Calculated properties

At the r²SCAN level, Cu$_{6}$GeWS$_{8}$ (P6$_{3}$mc, No. 186) (at 600 K) shows a lattice thermal conductivity of 2.7 W m-1 K-1, a phonon thermal conductivity of the isotopically pure crystal of 2.7 W m-1 K-1, a lattice thermal conductivity including grain-boundary scattering (100 nm grains) of 1.6 W m-1 K-1, a lattice heat diffusivity of 1.3 mm²/s, a constant-volume volumetric heat capacity ρc_v of 2.13 MJ/(m³ K) and a heat-capacity-weighted phonon–phonon linewidth in per cent of frequency of 6.3.
According to r²SCAN+U, CaMnO$_{3}$ (calcium manganite) (R$\bar{3}$, No. 148) (at 600 K) has a lattice thermal conductivity along the a axis of 5.2 W m-1 K-1, a lattice contribution to the b-axis thermal conductivity of 5.2 W m-1 K-1 and a c-axis lattice thermal conductivity of 3.9 W m-1 K-1.
At the r²SCAN+rVV10 level, BaTeS$_{3}$ (Pnma, No. 62) (at 300 K) shows a lattice thermal conductivity of 0.74 W m-1 K-1, a phonon thermal conductivity of the isotopically pure crystal of 0.75 W m-1 K-1, a lattice thermal conductivity including grain-boundary scattering (100 nm grains) of 0.64 W m-1 K-1, a lattice heat diffusivity of 0.54 mm²/s, a constant-volume volumetric heat capacity ρc_v of 1.37 MJ/(m³ K) and a heat-capacity-weighted phonon–phonon linewidth in per cent of frequency of 5.8.
At the r²SCAN level, YTiSbO6 (P-31c) (at 600 K) shows a lattice thermal conductivity of 4.0 W m-1 K-1, a phonon thermal conductivity of the isotopically pure crystal of 4.0 W m-1 K-1, a lattice thermal conductivity including grain-boundary scattering (100 nm grains) of 3.2 W m-1 K-1, a lattice heat diffusivity of 1.3 mm²/s, a constant-volume volumetric heat capacity ρc_v of 3.05 MJ/(m³ K) and a heat-capacity-weighted phonon–phonon linewidth in per cent of frequency of 3.8.
According to r²SCAN+U, Rb2Ni2TeO6 (C2/m) (at 300 K) has a lattice thermal conductivity of 3.5 W m-1 K-1, a phonon thermal conductivity of the isotopically pure crystal of 3.6 W m-1 K-1, a lattice thermal conductivity including grain-boundary scattering (100 nm grains) of 2.6 W m-1 K-1, a lattice heat diffusivity of 1.5 mm²/s, a constant-volume volumetric heat capacity ρc_v of 2.29 MJ/(m³ K) and a heat-capacity-weighted phonon–phonon linewidth in per cent of frequency of 2.4.
According to r²SCAN, scheelite-type yttrium orthovanadate (I4$_{1}$/a, No. 88) (at 600 K) has a lattice thermal conductivity of 4.0 W m-1 K-1, a phonon thermal conductivity of the isotopically pure crystal of 4.0 W m-1 K-1, a lattice thermal conductivity including grain-boundary scattering (100 nm grains) of 3.4 W m-1 K-1, a lattice heat diffusivity of 1.2 mm²/s, a constant-volume volumetric heat capacity ρc_v of 3.20 MJ/(m³ K) and a heat-capacity-weighted phonon–phonon linewidth in per cent of frequency of 3.3.
According to r²SCAN+rVV10, K$_{3}$PS$_{4}$ (potassium tetrathiophosphate) (Pnma, No. 62) (at 300 K) has a lattice thermal conductivity of 0.61 W m-1 K-1, a phonon thermal conductivity of the isotopically pure crystal of 0.61 W m-1 K-1, a lattice thermal conductivity including grain-boundary scattering (100 nm grains) of 0.56 W m-1 K-1, a lattice heat diffusivity of 0.43 mm²/s, a constant-volume volumetric heat capacity ρc_v of 1.41 MJ/(m³ K) and a heat-capacity-weighted phonon–phonon linewidth in per cent of frequency of 5.1.
At the r²SCAN+rVV10 level, CuZn(OH)$_{3}$Cl (P2$_{1}$/m, No. 11) (at 300 K) shows a lattice contribution to the b-axis thermal conductivity of 5.2 W m-1 K-1.
At the r²SCAN level, NbO(AsO$_{4}$) (P4/n, No. 85) (at 600 K) shows a lattice thermal conductivity along the a axis of 5.2 W m-1 K-1, a lattice contribution to the b-axis thermal conductivity of 5.2 W m-1 K-1 and a c-axis lattice thermal conductivity of 3.1 W m-1 K-1.
According to r²SCAN, La$_{2}$ZnTi$_{2}$O$_{8}$ (P$\bar{4}$m2, No. 115) (at 300 K) has a lattice thermal conductivity along the a axis of 7.8 W m-1 K-1, a lattice contribution to the b-axis thermal conductivity of 7.8 W m-1 K-1 and a c-axis lattice thermal conductivity of 3.8 W m-1 K-1.
At the r²SCAN level, La$_{3}$CoGaS$_{7}$ (P6$_{3}$, No. 173) (at 300 K) shows a lattice thermal conductivity of 1.4 W m-1 K-1, a phonon thermal conductivity of the isotopically pure crystal of 1.4 W m-1 K-1, a lattice thermal conductivity including grain-boundary scattering (100 nm grains) of 1.0 W m-1 K-1, a lattice heat diffusivity of 0.83 mm²/s, a constant-volume volumetric heat capacity ρc_v of 1.68 MJ/(m³ K) and a heat-capacity-weighted phonon–phonon linewidth in per cent of frequency of 3.7.
At the r²SCAN+rVV10 level, ordered ZnTe$_{0.5}$Se$_{0.5}$ (R3m, No. 160) (at 600 K) shows a lattice thermal conductivity of 5.2 W m-1 K-1, a phonon thermal conductivity of the isotopically pure crystal of 5.3 W m-1 K-1, a lattice thermal conductivity including grain-boundary scattering (100 nm grains) of 3.3 W m-1 K-1, a lattice heat diffusivity of 3.2 mm²/s, a constant-volume volumetric heat capacity ρc_v of 1.62 MJ/(m³ K) and a heat-capacity-weighted phonon–phonon linewidth in per cent of frequency of 3.0.
At the r²SCAN+rVV10 level, ordered CuIn$_{0.5}$Al$_{0.5}$Te$_{2}$ (I$\bar{4}$2m, No. 121) (at 300 K) shows a lattice thermal conductivity along the a axis of 9.6 W m-1 K-1, a lattice contribution to the b-axis thermal conductivity of 9.6 W m-1 K-1 and a c-axis lattice thermal conductivity of 7.6 W m-1 K-1.
According to r²SCAN, scheelite-type lithium scandium tetrafluoride (at 300 K) has a lattice thermal conductivity along the a axis of 5.1 W m-1 K-1, a lattice contribution to the b-axis thermal conductivity of 5.1 W m-1 K-1 and a c-axis lattice thermal conductivity of 5.2 W m-1 K-1.
At the r²SCAN+U level, GaV$_{2}$O$_{5}$ (C2/c, No. 15) (at 300 K) shows a lattice thermal conductivity of 3.5 W m-1 K-1, a phonon thermal conductivity of the isotopically pure crystal of 3.5 W m-1 K-1, a lattice thermal conductivity including grain-boundary scattering (100 nm grains) of 3.1 W m-1 K-1, a lattice heat diffusivity of 1.3 mm²/s, a constant-volume volumetric heat capacity ρc_v of 2.60 MJ/(m³ K) and a heat-capacity-weighted phonon–phonon linewidth in per cent of frequency of 3.9.
According to r²SCAN+rVV10, SrCaZnSbP (Cmc2$_{1}$, No. 36) (at 300 K) has a lattice thermal conductivity of 1.8 W m-1 K-1, a phonon thermal conductivity of the isotopically pure crystal of 1.8 W m-1 K-1, a lattice thermal conductivity including grain-boundary scattering (100 nm grains) of 1.3 W m-1 K-1, a lattice heat diffusivity of 1.2 mm²/s, a constant-volume volumetric heat capacity ρc_v of 1.45 MJ/(m³ K) and a heat-capacity-weighted phonon–phonon linewidth in per cent of frequency of 2.1.
At the r²SCAN level, Sr$_{3}$HoRhO$_{6}$ (R$\bar{3}$c, No. 167) (at 600 K) shows a lattice thermal conductivity of 2.8 W m-1 K-1, a phonon thermal conductivity of the isotopically pure crystal of 2.8 W m-1 K-1, a lattice thermal conductivity including grain-boundary scattering (100 nm grains) of 2.3 W m-1 K-1, a lattice heat diffusivity of 1.0 mm²/s, a constant-volume volumetric heat capacity ρc_v of 2.79 MJ/(m³ K) and a heat-capacity-weighted phonon–phonon linewidth in per cent of frequency of 3.9.
According to r²SCAN, Nb$_{4}$Co$_{5}$Bi$_{5}$ (I$\bar{4}$, No. 82) (at 300 K) has a lattice thermal conductivity of 7.4 W m-1 K-1, a phonon thermal conductivity of the isotopically pure crystal of 7.4 W m-1 K-1, a lattice thermal conductivity including grain-boundary scattering (100 nm grains) of 3.8 W m-1 K-1, a lattice heat diffusivity of 3.7 mm²/s, a constant-volume volumetric heat capacity ρc_v of 2.01 MJ/(m³ K) and a heat-capacity-weighted phonon–phonon linewidth in per cent of frequency of 0.62.
According to r²SCAN+rVV10, CsAuPSeS$_{2}$ (C2/m, No. 12) (at 600 K) has a lattice thermal conductivity along the a axis of 0.50 W m-1 K-1, a lattice contribution to the b-axis thermal conductivity of 0.47 W m-1 K-1 and a c-axis lattice thermal conductivity of 0.98 W m-1 K-1.
According to r²SCAN+rVV10, GeP (germanium phosphide) (R3m, No. 160) (at 300 K) has a lattice thermal conductivity along the a axis of 70 W m-1 K-1, a lattice contribution to the b-axis thermal conductivity of 70 W m-1 K-1 and a c-axis lattice thermal conductivity of 3.6 W m-1 K-1.
At the r²SCAN level, SnTaO3 (C2) (at 300 K) shows a lattice thermal conductivity along the a axis of 3.9 W m-1 K-1, a lattice contribution to the b-axis thermal conductivity of 4.0 W m-1 K-1 and a c-axis lattice thermal conductivity of 2.2 W m-1 K-1.
According to r²SCAN, Sc$_{3}$RhO$_{6}$ (R$\bar{3}$, No. 148) (at 300 K) has a lattice thermal conductivity of 16 W m-1 K-1, a phonon thermal conductivity of the isotopically pure crystal of 16 W m-1 K-1, a lattice thermal conductivity including grain-boundary scattering (100 nm grains) of 9.0 W m-1 K-1, a lattice heat diffusivity of 6.1 mm²/s, a constant-volume volumetric heat capacity ρc_v of 2.68 MJ/(m³ K) and a heat-capacity-weighted phonon–phonon linewidth in per cent of frequency of 0.99.
According to r²SCAN+rVV10, AgIn$_{5}$S$_{8}$ (P$\bar{4}$2m, No. 111) (at 300 K) has a lattice thermal conductivity along the a axis of 3.0 W m-1 K-1, a lattice contribution to the b-axis thermal conductivity of 3.0 W m-1 K-1 and a c-axis lattice thermal conductivity of 1.0 W m-1 K-1. In the lab, AgIn5S8 (alloy, Fd-3m) shows a thermal conductivity of 2.6 W/(m K) (300 K, absolute steady-state method).
According to r²SCAN+U, Sr$_{2}$MnAsO$_{6}$ (I4/m, No. 87) (at 300 K) has a lattice thermal conductivity along the a axis of 6.0 W m-1 K-1, a lattice contribution to the b-axis thermal conductivity of 6.0 W m-1 K-1 and a c-axis lattice thermal conductivity of 3.9 W m-1 K-1.